cubic ScZrRhCu in F-43m, No. 216 ((001) plane strained biaxially by +2.25%, remaining dimensions unchanged) was studied in r2SCAN, where its calculated bandgap energy equals 0.0 eV.

Within OFR2, Be2Cd2SeS3 in Pm is found to have an orientationally averaged effective hole mass (harmonic average) of 0.520 m_e.

Within r2SCAN, tetragonal NbPtAl2 in P4/mmm, No. 123 (uniaxially strained by -0.75% along [001]) (remark: without LO-TO splitting) is found to have a maximum zone-center phonon frequency (no LO-TO splitting) of 342 cm⁻¹.

trigonal Li3YSb2 in P-3m1, No. 164 was studied in mBEEF, where its enthalpy of formation equals -0.9 eV/atom.

Within HSE06+BSE, AlBN2 in P3m1 (+4.5% shear strain between [11-20] and [1-100]) is found to have a n(589 nm) with excitonic effects of 2.287.

Within PBEsol, AgGaSe2O8 in C2/m (remark: doubtful) is found to have a static k value of 10.

tetragonal ordered K0.5Na0.5LiTe in P4mm, No. 99 was studied in r2SCAN, where its average electron effective mass equals 0.28 m_e.

Within SevenNet-0 (machine-learned potential), tetragonal PdPtAgAl in I4/mmm, No. 139 is found to have a bulk modulus of 161 GPa.

Within r²SCAN+D3(BJ), 1T-TiSe2 in P-3m1 (+2.4% uniaxial strain along [11-20]) is found to have a volume of 22 Å^3/atom. In the lab, unstrained TiSe2 (P-3m1) shows a volume of 21.60 Å³/atom (diffraction).

Within LDA, cubic chromium(IV) oxide in Fm-3m, No. 225 (at the lattice parameters of WO2) is found to have a magnetic moment of 0.7 μB per atom. In the lab, unstrained CrO2 (rutile, P42/mnm) shows a saturation moment per atom of 0.67 μB (magnetization).

monoclinic ordered Zn0.5Cd0.5S0.5Se0.5 in Cm, No. 8 (at p = 0.5 GPa) was studied in HSE06, where its calculated Eg^dir equals 2.147 eV. In experiments on Zn0.5Cd0.5S0.5Se0.5 (wurtzite, P63mc), the band gap is 2.45 eV (film, 300 K, optical transmission).

CaY3Pt4Mg2 in C2 was studied in r2SCAN, where its mean density of states in a window of roughly ±0.2 eV centred on EF equals 0.563 states/eV per atom.

monoclinic ordered Cd0.25Hg0.25Zn0.5Te0.75Se0.25 in Cm, No. 8 was studied in PBE0, where its calculated bandgap energy equals 1.7 eV.

orthorhombic W3ZnCd2Al6 in Fmmm, No. 69 was studied in PBEsol (remark: doubtful: it relaxed to a cell whose proportions differ from the given one's by over 8%), where its mean density of states in a window of roughly ±0.4 eV centred on EF equals 0.170 states/eV per atom, its VRH shear modulus G equals 93.71 GPa, its VRH Young's modulus equals 233.6 GPa, its ω_max(Γ) of the simulation cell equals 373.1 cm⁻¹, its alloy formation enthalpy from the I4/mmm parent compounds WZnAl2 and WCdAl2 equals 10.11 meV atom⁻¹ and its Poisson's ratio (Voigt–Reuss–Hill average) equals 0.246.

Zn4S2SeTe in I-4 was studied in v2-sregTM, where its orientationally averaged effective hole mass (harmonic average) equals 0.377 m_e.

Within HSE06, tetragonal LaCu4In2 in I4/mmm, No. 139 (remark: doubtful: it includes the strain energy of another functional's geometry) is found to have an enthalpy of formation of -0.3 eV/atom.

Within MACE-MPA-0 (machine-learned potential), orthorhombic LaTiNi2 in Amm2, No. 38 (remark: doubtful: it relaxed to a cell whose proportions differ from the given one's by over 8%) is found to have an enthalpy of formation of -0.2 eV/atom.

trigonal HfNbN2 in P-3m1, No. 164 ((2+2) SL) was studied in HSE06 (remark: doubtful: it includes the strain energy of another functional's geometry), where its enthalpy of formation equals -1.5 eV/atom.

Ti3Mo2Si2C7 in R3m (-2.25% biaxial strain in the (0001) plane) was studied in HSE06, where its volume equals 12 Å^3/atom.

Within PBEsol, trigonal cesium hexachlorozirconate in P-3m1, No. 164 (uniaxially strained by +1.5% along [1-100]) is found to have a volume of 30 Å^3/atom. Experimentally, unstrained Cs2ZrCl6 (Fm-3m) has a volume of 31.31 Å³/atom (diffraction).

Within r²SCAN+SOC, Ba4CaTe5 in I4/mmm (remark: doubtful) is found to have an average electron effective mass of 0.39 m_e.

monoclinic YScAl2N4 in P2/m, No. 10 was studied in mBEEF, where its enthalpy of formation equals -1.5 eV/atom.

tetragonal Ti3MoWAl in I4/mmm, No. 139 was studied in PET-OMat-S (machine-learned potential), where its VRH shear modulus G equals 29.54 GPa, its VRH Young's modulus equals 82.83 GPa, its ω_max(Γ) of the simulation cell equals 314.2 cm⁻¹, its alloy formation enthalpy from the P4/mmm parent compounds Ti3Mo2Al and Ti3W2Al equals 4.578 meV atom⁻¹, its Poisson's ratio (Voigt–Reuss–Hill average) equals 0.402 and its aggregate compressional wave velocity VP equals 4.842 km/s.

TlInS in Cmcm (-2.4% biaxial strain in the (001) plane, other dimensions held) was studied in r2SCAN, where its lowest optical phonon frequency at Γ (imaginary shown as negative) equals 31.34 cm⁻¹.